Computed values

CdPbTe2 in R3m; HSE06; effective mass of electrons: 0.49 m₀
SrCaCdS3 in C2/c; TASK; effective mass of electrons: 0.42 m₀
MgRuAs in P4/nmm; r2SCAN; ρ0 × λ (∥ c): 33.33 10⁻¹⁶ Ω m²
MgAu2SiSe4 in Pmn2_1; SOGGA11 (remark: doubtful); hole conductivity effective mass (directional harmonic mean): 0.631 m₀
CsKBrI in R3m, +1% [0001] uniaxial strain; HSE06; theoretical lowest direct band-gap energy E_dir: 4.750 eV
LiRhPdZn in F-43m; WC; average DOS within approximately ±0.2 eV of the Fermi level: 0.529 states/eV per atom; average band velocity magnitude at EF: 5.316 10⁵ m/s
CaAs3 in C2/m; r2SCAN+rVV10+SOC; theoretical band gap Eg: 0.00 eV [experiment: CaAs3 (P-1): band gap = 0.17 eV (roughly, at an unstated temperature, by magneto-infrared spectroscopy, on a single crystal)]
CoGaGe in F-43m; r2SCAN; E_form: -0.07 eV per atom
MoVTe4 in P-6m2; rVV10; maximum spin magnetic moment on a single atom: 1.013 μB
BaCu2Te2 in P-3m1, on the lattice of SrCu2Te2; PBEsol; lowest zone-centre optic mode frequency (negative when imaginary): 32.33 cm-1
wolframite-type InVO4 in P2/c, at 3 GPa; WC; theoretical lowest direct band-gap energy E_dir: 1.659 eV
Mo2Co3Cu in P-6m2; HSE12; theoretical band gap Eg: 0.00 eV